First-principles data

Experimentally, Ga2AlN3 (alloy, P63mc) has a band gap of 4.09 eV (film, photoluminescence peak). Within PBE0@PBE, Ga2AlN3 (space group Cc) (biaxial ε_∥ = -1%, (001) plane) is found to have a calculated smallest direct gap of 4.341 eV.
Within TPSS, Sr2Zr2P3Cl3 (space group Amm2) (remark: doubtful) is found to have a density of states within about 0.2 eV of the Fermi level of 0.098 states/eV per atom.
Within DFT (LDA), LiBiSe2 (space group P4mm) is found to have a calculated band gap of 0.00 eV.
Al2PAs (space group P3m1) was studied in GFN1-xTB (tight binding), where its elastic constant C44 equals 26.97 GPa, its Poisson's ratio (Hill average) equals 0.292, its Vickers hardness (empirical estimate) equals 4.977 GPa, its longitudinal speed of sound in a polycrystal equals 6.027 km/s, its transverse speed of sound in a polycrystal equals 3.264 km/s and its elastic Debye temperature equals 390.3 K.
Experimentally, unstrained AlN (zincblende, F-43m) has a band gap of 5.34 eV. Within DFT-PBEsol, AlN (space group F-43m) (-0.8% biaxial strain in the (001) plane) is found to have a calculated band gap of 3.14 eV.
SrInMnO4 (space group Pnma) was studied in PBE+U, where its formation energy equals -1.96 eV/atom.
Within PBE+U, Na2Co2SeO6 (space group C2/m) is found to have a largest spin moment on one atom of 2.690 μB.
Pb2Sn8Se5Te5 (space group Cm) (biaxial ε_∥ = -0.8%, (001) plane) was studied in hybrid DFT (HSE06), where its calculated smallest direct gap equals 0.326 eV.
PbSi3Ge4 (space group Pmm2) was studied in DFT-PBEsol, where its formation energy equals 0.13 eV/atom.
A two-dimensional structure of BiSbTe3 was studied in PBE+D3, where its electron affinity equals 4.41 eV.
ZnCdTe2 (space group P3m1) (-0.75% [11-20] uniaxial strain) was studied in DFT-PBE, where its lattice constant a equals 4.512 Å, its lattice constant c equals 29.89 Å, its density equals 5.487 g/cm³, its mean distance to the nearest neighbour equals 2.747 Å, its shortest distance from Zn to its first shell of neighbours equals 2.679 Å and its longest distance from Zn to its first shell of neighbours equals 2.739 Å.
Within DFT (r2SCAN), La2Y2Sc2O9 (space group P3m1) is found to have a density of 5.588 g/cm³, a mean distance to the nearest neighbour of 2.237 Å, a lattice constant a of 3.681 Å, a lattice constant c of 17.46 Å and a mean distance from the Sc site to its 4 nearest neighbours of 2.130 Å.
Within LAK, Sn4SiGe3 (space group P3m1) (biaxial ε_∥ = +1.5%, (0001) plane) is found to have a calculated band gap of 0.00 eV.
Within PBE+rVV10L, a two-dimensional structure of VSe2 is found to have a density of states within about 0.2 eV of the Fermi level of 0.480 states/eV per atom, a spin polarisation near the Fermi level of -9.85 % and a largest spin moment on one atom of 0.750 μB.
MgAg2Al (space group Fm-3m) was studied in PET-OMat-S (machine-learned potential), where its lowest optical phonon at the zone centre (negative if imaginary) equals 89.73 cm⁻¹.
Within DFT-PBE, MnCoNi (space group P3m1) is found to have a formation energy of 0.12 eV/atom.
Within DFT (r2SCAN), LaReSbBi (space group I4/mmm) is found to have a density of states within about 0.2 eV of the Fermi level of 0.676 states/eV per atom.
Ga2PAs (space group P-4m2) was studied in DFT (r2SCAN), where its lowest optical phonon at the zone centre (negative if imaginary) equals 75.30 cm⁻¹, its mean electronic relative permittivity equals 10.36 and its long-wavelength refractive index (mean over directions) equals 3.218.
Within DFT (r2SCAN), HfGeSi2O8 (space group P1) is found to have a density of 6.066 g/cm³, a mean distance to the nearest neighbour of 1.784 Å, a lattice constant a of 4.904 Å, a lattice constant b of 5.123 Å and a lattice constant c of 9.666 Å.
CaAl2ZrO6 (space group R32) was studied in rigid-ion Morse (force field), where its lowest optical phonon at the zone centre (negative if imaginary) equals -218.2 cm⁻¹.
In experiments on unstrained BiFeO3 (R3c), the ordered moment is 3.75 μB (for Fe). rhombohedral BiFeO3 (space group R3c) (+1% biaxial strain in the (0001) plane) was studied in DFT-PBE, where its largest spin moment on one atom equals 3.710 μB, its energy relative to the unstrained cell equals 1.930 meV/atom and its mean in-plane stress, positive in tension equals 2.667 GPa.
Within MS2, Cr3SnN (space group R-3m) (biaxial ε_∥ = -1%, (11-20) plane) is found to have a density of states within about 0.4 eV of the Fermi level of 0.769 states/eV per atom and a largest spin moment on one atom of 1.763 μB.
A two-dimensional structure of ScInSb2Te6 was studied in DFT-PBEsol (remark: doubtful), where its ionization potential equals 4.84 eV.
NiCO3 (space group R-3c) was studied in mBJ, where its magnetic moment equals 0.00 μB/atom.
Ti3GeO8 (space group P2) was studied in LAK, where its hole mass (harmonic mean over directions) equals 1.630 m_e.
Ag3Cu3In2 (space group Pmm2) was studied in PET-OMat-S (machine-learned potential) (remark: without LO-TO splitting), where its highest zone-center phonon equals 188 cm-1.
Experiment gives unstrained GaN (zincblende, wurtzite) a hole mass of 0.6 m_e (300 K). Within DFT (r2SCAN), rock-salt GaN (space group Fm-3m) (+1.6% uniaxial strain along [111], other dimensions held) is found to have a hole mass (harmonic mean over directions) of 0.639 m_e, an energy relative to the unstrained cell of 4.024 meV/atom and a uniaxial stress, positive in tension of 8.540 GPa.
Sn2PbSi (space group R3m) was studied in DFT-PBE, where its formation energy equals 0.23 eV/atom.
Within PET-OMat-S (machine-learned potential), TaIrO4 (space group P21/c) is found to have a volume of 11.6 Å³/atom.
Within MACE-MPA-0 (machine-learned potential), Ca2InTaO6 (space group I4/m) is found to have a volume of 13.2 Å³/atom.
Cs2Ni2Cl3I3 (space group Cm) (spins alternating (001) planes) was studied in DFT (r2SCAN), where its largest spin moment on one atom equals 1.499 μB.
SrEuAl8 (space group Cmmm) (biaxial ε_∥ = -3%, (001) plane) was studied in DFT-PBE, where its longest distance from Eu to its first shell of neighbours equals 3.491 Å and its strain normal to the (001) plane equals 2.690 %.